Computed values

Compound & Symmetry & System & Method & Remark & Result & expt. \\
\hline
marcasite-type RuAs$_{2}$ & - & - & HSE06 hybrid DFT & - & computed band gap E$_{g}$ 1.09 eV & band gap = 0.69 eV (powder, temperature-dependent resistivity) \\
BaTeF$_{6}$ & Fdd2, no. 43 & +2% axial strain in the [010] direction & DFT (PBEsol) & - & computed band gap E$_{g}$ 5.13 eV & - \\
CSi3 & P3m1 & -1.2% uniaxial strain along [0001] & DFT (PBE) & doubtful & elastic strain energy 1.629 meV atom⁻¹ & - \\
Sr$_{2}$MnS$_{4}$ & I4/mmm, no. 139 & biaxial ε$_{∥}$ = +1.2%, (001) plane & PET-OMat-S (machine-learned potential) & - & volume 23.3 Å³ per atom & - \\